Calculated properties

Cd5HgS3Se3 (Cm) by Stillinger-Weber (force field) → average volume per atom 26.3 Å3/atom
anti-NiAs-type NbN, Pd_Nb, 1 out of 18 by r²SCAN → lattice parameter a 2.984 Å, unit-cell parameter c 5.555 Å, average distance from the impurity site to the 6 nearest atoms 2.373 Å, change in average atomic volume 0.478 %
K3AuSe2 (R-3c), neutral Au vacancy, 24-atom cell by r²SCAN (remark: doubtful: two programs disagree under PBEsol) → largest single-site spin moment (m_max) 0.412 Bohr magnetons
quartz-type GeO2 by rigid-ion Morse (force field) → average volume per atom 16.6 Å3/atom [observed: volume = 13.54 Å³/atom (298 K, diffraction)]
Cs2IBr3F2 (I4mm) by HSE → E_f -1.47 eV atom⁻¹
MnRuSe2 (manganese ruthenium selenide) (P-4m2) by rVV10 → E_f -0.20 eV atom⁻¹
Co6BSn2 (Fm-3m) by LDA → net magnetic moment μ 0.00 Bohr magnetons per atom
Mg-Hf-Ni compound MgHf2Ni2, slab cut parallel to the (100) plane, ca. 7 Å thick, in the ordered crystal's own setting, outermost Hf sites occupied by Sc by GGA-PBEsol → work function Φ 3.59 eV
Mg2Mo3O8 (P63mc), V substituting for Mo, 1 in 6 by r2SCAN+D3(BJ) (remark: doubtful: it includes the strain energy of another functional's geometry) → substitutional energy -1.75 eV
chalcopyrite AgInS2 (I-42d) by r2SCAN+D3(BJ) → calculated largest gap near EF 0.810 eV, calculated highest occupied to lowest unoccupied eigenvalue gap 0.810 eV [observed: band gap = 1.9 eV (chalcopyrite, 298 K, low-temperature form)]
Na2ScCrO4 (sodium scandium chromium oxide) (P2/m), V_O⁰ (3-fold site), 32 atoms per supercell by LDA+U → total spin moment ms of the cell 12 Bohr magnetons, largest single-site spin moment (m_max) 3.081 Bohr magnetons
α-TeVO4 (001) (P21/c), thickness t = 18.1 Å by optPBE-vdW → electron affinity 4.53 eV